Relaxed structures from a DFT study of Pt on Si's site in ZrSiO4 (I41/amd)

They can include metastable forms and reference structures, such as a clean host or a free molecule. Learned potentials proposed many of the starting structures, and made any amorphous part.

A periodic cell (O64PtSi15Zr16, charge -4), relaxed in DD-RSH-CAM with forces of up to 0.33 eV/Å left:
96
Lattice="6.6226 -6.6226 5.988 6.6226 6.6226 5.988 -6.6226 -6.6226 5.988" pbc="T T T"
O 1.21 -1.653 2.701
O -1.23 -1.601 2.71
Si -0.006 -1.624 3.761
Zr 3.205 1.6 3.849
O 3.297 -2.881 4.186
O 3.27 -0.48 4.197
O -0.072 -2.864 4.82
O 0.074 -0.475 4.888
Zr -0.067 -4.982 5.255
Si 3.276 -1.692 5.264
O -2.127 -5.171 5.614
O 2.074 -4.987 5.695
O 4.466 -4.974 5.653
O -4.472 -4.878 5.698
O 2.085 1.638 5.721
O 4.501 1.635 5.73
O 2.076 -1.695 6.336
O 4.481 -1.637 6.331
Zr -0.067 -1.67 6.742
Zr 6.602 -1.745 6.701
Zr 6.605 5.09 6.699
Si 3.298 -4.977 6.756
Si 3.292 1.644 6.798
O 6.601 -6.275 6.949
Si -3.297 -4.796 6.858
O 6.494 -3.646 6.971
O -0.026 -6.18 7.191
O 0.091 -3.783 7.153
O -2.491 -3.416 7.184
O 6.597 0.444 7.181
O 6.601 2.864 7.181
O 3.31 -6.192 7.814
O -3.188 -6.14 7.847
O 3.323 -3.771 7.835
O 3.282 0.426 7.852
O 3.288 2.865 7.853
Zr -3.338 -8.234 8.239
O 8.949 -4.069 8.211
Si 6.598 1.655 8.241
Zr 3.316 -8.273 8.25
Si -0.007 -4.959 8.265
Zr 3.293 -1.677 8.251
O 1.198 -8.243 8.639
O -1.222 -1.676 8.629
O 1.204 -1.731 8.644
O -1.234 -8.239 8.652
O 5.368 -1.67 8.71
O 7.807 -1.632 8.685
Pt 7.212 -4.682 8.822
O 1.205 -4.972 9.329
O -1.224 -4.932 9.338
O 5.378 1.651 9.306
O 7.784 1.667 9.349
O 5.38 -5.045 9.556
Si -0.013 -8.239 9.711
Si -0.017 -1.696 9.698
Zr 3.405 -4.98 9.78
Si 6.602 -1.682 9.754
Zr 3.293 1.642 9.834
Zr 9.916 1.607 9.76
O 3.197 -7.063 10.122
O 3.382 -9.46 10.184
O 3.292 -2.88 10.192
O 9.979 -2.89 10.186
O 3.25 -0.483 10.152
O 9.926 -0.457 10.207
O -0.009 -9.458 10.725
O -0.005 -0.468 10.7
O -0.023 -7.041 10.791
O -0.02 -2.884 10.793
O 6.621 -0.439 10.811
O 6.55 -2.8 10.933
Si 3.335 -8.228 11.234
Si 3.297 -1.662 11.248
Si 9.928 -1.67 11.242
Zr -0.019 -4.956 11.258
Zr 6.53 -4.979 11.309
Zr -0.006 -11.595 11.389
O 2.051 -4.982 11.7
O 4.446 -4.964 11.782
O 4.555 -7.89 12.207
O 2.118 -8.317 12.297
O 2.104 -1.652 12.327
O 4.5 -1.658 12.322
O 8.713 -1.682 12.312
O 11.116 -1.683 12.333
Zr 6.603 -1.648 12.741
Si 3.224 -4.992 12.811
O 6.652 -6.197 13.239
O 6.612 -3.748 13.239
O 3.24 -3.752 13.849
O 3.209 -6.196 13.88
Zr 3.274 -8.493 14.168
Si 6.616 -4.975 14.3
O 5.372 -4.975 15.317
O 7.836 -4.962 15.355

A periodic cell (O64PtSi15Zr16, net moment 2 μB), relaxed in DD-RSH-CAM:
96
Lattice="6.6226 -6.6226 5.988 6.6226 6.6226 5.988 -6.6226 -6.6226 5.988" pbc="T T T"
O -1.181 -1.583 2.633
O 1.221 -1.636 2.686
Si -0.001 -1.64 3.744
Zr 3.34 1.632 3.788
O 3.324 -2.876 4.18
O 3.353 -0.459 4.16
O -0.011 -2.872 4.798
O -0.082 -0.472 4.865
Zr 0 -4.968 5.24
Si 3.31 -1.658 5.24
O 4.495 -5.05 5.614
O -4.495 -4.885 5.614
O -2.095 -4.957 5.681
O 2.096 -4.979 5.682
O 4.542 1.648 5.677
O 2.129 1.669 5.743
O 2.092 -1.644 6.3
O 4.508 -1.614 6.32
Si -3.327 -4.967 6.735
Si 3.328 -4.969 6.735
Zr -0.016 -1.675 6.721
Zr 6.599 -1.628 6.692
Zr 6.647 4.938 6.691
Si 3.349 1.662 6.776
O 6.928 -6.217 6.87
O 6.317 -3.717 6.87
O 0.004 -6.171 7.146
O -0.003 -3.764 7.146
O 6.619 0.449 7.167
O 6.628 2.862 7.167
O -3.332 -6.188 7.794
O 3.385 -6.149 7.847
O -3.384 -3.786 7.847
O 3.332 -3.747 7.794
O 3.344 0.454 7.847
O 3.367 2.88 7.836
Zr -3.308 -8.281 8.234
Zr 3.33 -8.26 8.234
Si 0 -4.967 8.224
Pt 6.623 -4.967 8.234
Zr 3.309 -1.654 8.234
Si 6.623 1.655 8.243
O -1.201 -8.246 8.621
O 1.225 -8.223 8.632
O -1.224 -1.712 8.632
O 1.202 -1.689 8.621
O 7.804 -1.73 8.621
O 5.402 -1.677 8.674
O -1.206 -4.972 9.301
O 1.207 -4.963 9.301
O 5.419 1.658 9.322
O 7.827 1.652 9.322
O 7.873 -5.273 9.598
O 5.373 -4.662 9.598
Si 0.007 -8.242 9.691
Si -0.006 -1.694 9.691
Si 6.624 -1.673 9.732
Zr 9.915 1.639 9.746
Zr 3.331 1.671 9.746
Zr 3.283 -4.944 9.776
O 3.335 -9.457 10.132
O 3.27 -2.853 10.148
O 9.911 -0.478 10.132
O 3.317 -7.047 10.17
O 9.929 -2.888 10.17
O 3.3 -0.436 10.168
O 0.014 -9.461 10.725
O -0.013 -0.473 10.725
O -0.007 -7.048 10.79
O 0.007 -2.887 10.791
O 6.634 -0.441 10.786
O 6.705 -2.84 10.854
Zr 0 -11.59 11.118
Si 3.302 -8.269 11.228
Zr 0 -4.968 11.228
Si 3.313 -1.654 11.228
Si 9.944 -1.666 11.228
Zr 6.623 -4.967 11.338
O 2.081 -4.961 11.665
O 4.494 -4.981 11.731
O 2.08 -8.284 12.286
O 4.49 -8.302 12.324
O 2.115 -1.698 12.308
O 4.531 -1.668 12.288
O 11.166 -1.65 12.286
O 8.756 -1.633 12.324
Zr 6.639 -1.637 12.71
Si 3.274 -4.974 12.765
O 6.618 -6.186 13.17
O 6.629 -3.749 13.169
O 3.256 -6.192 13.824
O 3.279 -3.766 13.835
Zr 3.293 -8.297 14.222
Si 6.623 -4.967 14.222
O 5.404 -4.973 15.274
O 7.842 -4.962 15.274

A periodic cell (O64PtSi15Zr16), relaxed in DD-RSH-CAM:
96
Lattice="6.6226 -6.6226 5.988 6.6226 6.6226 5.988 -6.6226 -6.6226 5.988" pbc="T T T"
O -1.198 -1.593 2.652
O 1.201 -1.593 2.656
Si 0.001 -1.634 3.742
Zr 3.335 1.656 3.792
O 3.304 -2.851 4.159
O 3.323 -0.437 4.174
O -0.001 -2.873 4.79
O -0.002 -0.477 4.874
Zr 0 -4.967 5.239
Si 3.316 -1.652 5.24
O -4.491 -4.966 5.606
O 4.491 -4.969 5.606
O -2.095 -4.967 5.69
O 2.095 -4.969 5.69
O 4.549 1.655 5.677
O 2.14 1.655 5.762
O 2.116 -1.664 6.321
O 4.531 -1.645 6.305
Si -3.334 -4.968 6.737
Si 3.334 -4.967 6.737
Zr 0 -1.679 6.717
Zr 6.623 -1.633 6.688
Zr 6.622 4.943 6.688
O 6.622 -6.172 6.818
O 6.623 -3.762 6.818
Si 3.363 1.655 6.785
O -0.001 -6.17 7.142
O 0.001 -3.765 7.142
O 6.623 0.447 7.171
O 6.623 2.864 7.171
O -3.374 -6.169 7.824
O 3.375 -6.165 7.827
O -3.375 -3.769 7.827
O 3.375 -3.766 7.824
O 3.372 0.44 7.847
O 3.372 2.871 7.846
Zr -3.32 -8.27 8.233
Zr 3.321 -8.269 8.234
Si 0 -4.967 8.223
Pt 6.623 -4.967 8.234
Zr 3.321 -1.665 8.233
Si 6.623 1.655 8.246
O -1.214 -8.219 8.621
O 1.216 -8.218 8.621
O -1.215 -1.717 8.622
O 1.215 -1.716 8.621
O 5.422 -1.72 8.644
O 7.821 -1.72 8.64
O -1.209 -4.967 9.297
O 1.209 -4.968 9.297
O 5.42 1.654 9.325
O 7.826 1.656 9.325
O 5.418 -4.969 9.65
Si 0 -8.227 9.683
O 7.829 -4.968 9.65
Si 0 -1.708 9.683
Si 6.623 -1.679 9.731
Zr 3.288 -4.968 9.78
Zr 3.334 1.656 9.751
Zr 9.912 1.655 9.751
O 3.321 -9.472 10.145
O 3.319 -0.461 10.147
O 9.925 -0.463 10.145
O 3.302 -7.059 10.164
O 3.301 -2.875 10.162
O 9.944 -2.876 10.164
O 0 -9.45 10.705
O 0.001 -0.485 10.705
O 0 -7.041 10.791
O 0.001 -2.893 10.791
O 6.624 -0.439 10.778
O 6.625 -2.836 10.861
Zr 0 -11.59 11.085
Si 3.308 -8.275 11.228
Zr 0 -4.967 11.227
Si 3.307 -1.661 11.228
Si 9.938 -1.66 11.228
Zr 6.623 -4.968 11.371
O 2.075 -4.967 11.665
O 4.483 -4.967 11.75
O 2.092 -8.269 12.292
O 4.505 -8.288 12.311
O 2.092 -1.667 12.293
O 11.154 -1.665 12.292
O 4.507 -1.648 12.309
O 8.741 -1.646 12.311
Zr 6.623 -1.633 12.704
Si 3.26 -4.967 12.773
O 6.623 -6.194 13.182
O 6.623 -3.741 13.182
O 3.25 -6.183 13.834
O 3.252 -3.753 13.835
Zr 3.302 -8.288 14.222
Si 6.623 -4.967 14.222
O 5.397 -4.967 15.262
O 7.849 -4.967 15.262

A periodic cell (O64PtSi15Zr16, charge +2, net moment 2 μB), relaxed in DD-RSH-CAM with forces of up to 0.16 eV/Å left:
96
Lattice="6.6226 -6.6226 5.988 6.6226 6.6226 5.988 -6.6226 -6.6226 5.988" pbc="T T T"
O 1.161 -1.563 2.641
O -1.244 -1.685 2.671
Si -0.034 -1.644 3.74
Zr 3.466 1.643 3.835
O 3.261 -2.876 4.146
O 3.314 -0.459 4.197
O -0.012 -2.864 4.81
O -0.045 -0.421 4.812
Zr -0.016 -4.979 5.247
Si 3.283 -1.679 5.244
O -2.424 -4.981 5.62
O 4.396 -4.98 5.567
O 2.019 -4.98 5.688
O 2.153 1.642 5.724
O 4.585 1.643 5.699
O 2.077 -1.682 6.322
O 4.496 -1.665 6.312
Si 3.258 -4.98 6.73
Zr -0.028 -1.68 6.734
Zr 6.589 -1.593 6.705
Zr 6.589 4.878 6.705
Si 3.367 1.642 6.758
Si -3.392 -4.98 6.893
O 6.175 -6.248 6.957
O 6.173 -3.714 6.96
O -0.064 -6.176 7.131
O -0.064 -3.784 7.131
O 6.636 0.442 7.168
O 6.636 2.843 7.167
O 3.314 -6.174 7.822
O 3.315 -3.786 7.822
O 3.358 0.435 7.824
O 3.357 2.85 7.823
O -3.228 -6.197 7.92
O -3.225 -3.762 7.92
Pt 6.984 -4.981 8.02
Zr -3.321 -8.29 8.245
Zr 3.288 -8.28 8.232
Si -0.002 -4.98 8.212
Zr 3.288 -1.679 8.232
Si 6.626 1.643 8.242
O -1.224 -8.283 8.639
O 1.189 -8.242 8.636
O 7.783 -1.774 8.629
O -1.224 -1.677 8.639
O 1.189 -1.719 8.636
O 5.379 -1.651 8.659
O -1.143 -4.98 9.348
O 1.224 -4.979 9.274
O 5.581 -4.982 9.331
O 5.423 1.643 9.327
O 7.813 1.644 9.327
O 7.988 -4.972 9.521
Zr 3.368 1.643 9.637
Si -0.015 -8.273 9.711
Zr 3.219 -4.98 9.729
Si -0.015 -1.687 9.71
Si 6.589 -1.692 9.729
Zr 9.871 1.643 9.687
O 3.236 -9.518 10.15
O 9.884 -0.461 10.134
O 3.235 -0.443 10.149
O 3.301 -7.081 10.152
O 3.302 -2.879 10.152
O 9.938 -2.878 10.185
O -0.02 -9.49 10.765
O -0.005 -7.068 10.802
O -0.006 -2.892 10.802
O 6.575 -2.914 10.801
O -0.02 -0.47 10.763
O 6.61 -0.471 10.798
Zr -0.193 -11.602 11.119
Si 3.282 -8.305 11.225
Zr 0.042 -4.981 11.233
Si 3.282 -1.655 11.225
Si 9.905 -1.658 11.232
Zr 6.697 -4.979 11.368
O 2.116 -4.98 11.628
O 4.542 -4.98 11.624
O 2.075 -8.319 12.308
O 4.496 -8.3 12.296
O 4.495 -1.658 12.296
O 8.699 -1.655 12.31
O 11.118 -1.673 12.301
O 2.074 -1.641 12.308
O 1.641 -11.602 12.44
Si 3.337 -4.98 12.705
Zr 6.595 -1.657 12.722
O 6.679 -6.189 13.188
O 6.678 -3.771 13.188
O 3.296 -6.186 13.783
O 3.296 -3.773 13.782
Zr 3.301 -8.292 14.233
Si 6.669 -4.98 14.258
O 5.399 -4.98 15.257
O 7.842 -4.98 15.392

A periodic cell (O64PtSi15Zr16, charge +2, net moment 2 μB), relaxed in HSE06 with forces of up to 0.22 eV/Å left:
96
Lattice="6.6226 -6.6226 5.988 6.6226 6.6226 5.988 -6.6226 -6.6226 5.988" pbc="T T T"
O 1.165 -1.552 2.639
O -1.251 -1.693 2.67
Si -0.035 -1.646 3.741
Zr 3.479 1.643 3.826
O 3.258 -2.882 4.144
O 3.31 -0.449 4.194
O -0.015 -2.875 4.809
O -0.042 -0.421 4.818
Zr -0.031 -4.979 5.247
Si 3.279 -1.678 5.242
O -2.406 -4.98 5.614
O 4.402 -4.98 5.563
O 2.011 -4.98 5.685
O 2.148 1.642 5.714
O 4.597 1.643 5.695
O 2.068 -1.683 6.322
O 4.502 -1.661 6.31
Si 3.256 -4.98 6.726
Zr -0.027 -1.679 6.736
Zr 6.589 -1.594 6.707
Zr 6.588 4.88 6.708
Si 3.368 1.642 6.751
Si -3.39 -4.98 6.885
O 6.139 -6.249 6.964
O 6.137 -3.712 6.966
O -0.063 -6.183 7.131
O -0.063 -3.777 7.131
O 6.641 0.435 7.167
O 6.641 2.85 7.167
O 3.324 -6.181 7.819
O 3.325 -3.779 7.819
O 3.355 0.427 7.818
O 3.355 2.858 7.818
O -3.219 -6.203 7.914
O -3.217 -3.756 7.914
Pt 6.931 -4.98 8.047
Zr -3.324 -8.291 8.245
Zr 3.286 -8.284 8.231
Si 0.012 -4.98 8.214
Zr 3.287 -1.677 8.23
Si 6.627 1.643 8.243
O -1.232 -8.284 8.644
O 1.198 -8.242 8.639
O 7.788 -1.785 8.628
O -1.231 -1.676 8.643
O 1.198 -1.719 8.638
O 5.372 -1.643 8.658
O -1.137 -4.98 9.35
O 1.246 -4.979 9.273
O 5.412 1.643 9.325
O 7.817 1.643 9.331
O 5.585 -4.981 9.355
O 7.987 -4.975 9.516
Zr 3.361 1.643 9.635
Si -0.013 -8.274 9.714
Zr 3.261 -4.98 9.726
Si -0.013 -1.686 9.713
Si 6.588 -1.69 9.73
Zr 9.869 1.643 9.687
O 9.88 -0.455 10.132
O 3.23 -9.528 10.152
O 3.309 -7.076 10.151
O 3.31 -2.884 10.15
O 9.933 -2.887 10.181
O 3.229 -0.432 10.151
O -0.015 -9.5 10.769
O -0.002 -7.062 10.805
O -0.003 -2.898 10.805
O 6.579 -2.915 10.808
O -0.015 -0.46 10.768
O 6.608 -0.461 10.798
Zr -0.19 -11.602 11.119
Si 3.282 -8.306 11.225
Zr 0.055 -4.98 11.23
Si 3.282 -1.653 11.225
Si 9.902 -1.659 11.23
Zr 6.686 -4.98 11.36
O 2.118 -4.98 11.625
O 4.554 -4.98 11.628
O 2.067 -8.327 12.31
O 4.503 -8.3 12.297
O 4.502 -1.658 12.298
O 8.69 -1.654 12.309
O 11.123 -1.676 12.299
O 2.067 -1.633 12.309
O 1.629 -11.602 12.438
Si 3.339 -4.98 12.706
Zr 6.595 -1.658 12.725
O 6.681 -6.2 13.191
O 6.681 -3.76 13.19
O 3.294 -6.195 13.782
O 3.295 -3.764 13.782
Zr 3.299 -8.291 14.232
Si 6.671 -4.98 14.256
O 5.388 -4.98 15.252
O 7.848 -4.98 15.396

A periodic cell (O64PtSi15Zr16, charge -3, atomic moments summing to 0.9 μB), relaxed in r2SCAN with forces of up to 0.25 eV/Å left:
96
Lattice="6.6226 -6.6226 5.988 6.6226 6.6226 5.988 -6.6226 -6.6226 5.988" pbc="T T T"
O 1.22 -1.674 2.713
O -1.229 -1.65 2.662
Si -0.029 -1.672 3.75
O 1.389 0.828 3.743
Zr 3.223 1.641 3.752
O 3.299 -2.892 4.183
O 3.504 -0.476 4.159
O -0.01 -2.929 4.793
O -0.22 -0.561 4.913
Zr -0.033 -4.993 5.247
Si 3.32 -1.657 5.232
O 4.484 -4.974 5.63
O -4.512 -4.925 5.612
O -2.115 -4.984 5.661
O 2.065 -4.974 5.685
O 4.537 1.678 5.689
O 2.088 1.836 5.757
O 2.068 -1.615 6.263
O 4.5 -1.65 6.334
Si 3.306 -4.961 6.744
Zr -0.033 -1.671 6.736
Zr 6.601 -1.641 6.661
Zr 6.62 5.093 6.723
Si -3.355 -4.949 6.758
Si 3.324 1.709 6.761
O 6.529 -3.604 6.892
O 6.631 -6.199 7.016
O -0.014 -6.196 7.15
O -0.026 -3.763 7.159
O 6.609 0.46 7.159
O 6.616 2.906 7.175
O -3.257 -6.213 7.771
O 3.314 -6.187 7.798
O -3.123 -3.708 7.782
O 3.303 -3.721 7.783
O 3.303 0.456 7.803
O 3.372 2.905 7.859
Zr -3.319 -8.258 8.236
Zr 3.321 -8.246 8.234
Si -0.014 -4.984 8.243
Zr 3.309 -1.653 8.231
Si 6.613 1.679 8.225
Pt 7.416 -4.595 8.315
O -1.217 -8.25 8.593
O 1.227 -8.233 8.627
O -1.227 -1.656 8.648
O 1.22 -1.687 8.629
O 7.834 -1.636 8.645
O 5.379 -1.647 8.662
O -1.223 -4.998 9.32
O 1.214 -4.963 9.292
O 5.395 1.644 9.306
O 7.825 1.647 9.314
O 5.314 -5.003 9.501
Si -0.011 -8.238 9.673
Si 0.003 -1.665 9.703
Si 6.61 -1.684 9.709
Zr 3.297 1.665 9.744
Zr 9.919 1.65 9.743
Zr 3.413 -4.958 9.775
O 9.915 -2.859 10.138
O 3.292 -0.427 10.149
O 3.324 -9.486 10.162
O 3.282 -7.065 10.164
O 3.283 -2.856 10.153
O 9.921 -0.435 10.162
O -0.04 -9.48 10.672
O 0.009 -0.426 10.721
O -0.007 -7.039 10.771
O -0.005 -2.869 10.782
O 6.634 -2.875 10.807
O 6.614 -0.451 10.779
Zr 6.588 -5.04 11.128
Si 3.302 -8.273 11.233
Zr -0.009 -4.935 11.215
Si 9.925 -1.658 11.224
Si 3.298 -1.646 11.222
Zr -0.026 -11.581 11.261
O 2.059 -4.955 11.683
O 4.508 -4.983 11.778
O 2.078 -8.283 12.289
O 4.494 -8.276 12.328
O 4.526 -1.672 12.273
O 8.712 -1.652 12.297
O 11.145 -1.659 12.284
O 2.094 -1.646 12.304
Zr 6.616 -1.685 12.692
Si 3.258 -4.964 12.768
O 6.639 -6.205 13.157
O 6.592 -3.728 13.169
O 3.24 -6.192 13.829
O 3.259 -3.738 13.832
Zr 3.3 -8.288 14.225
Si 6.61 -4.968 14.208
O 5.373 -4.99 15.266
O 7.843 -4.95 15.265
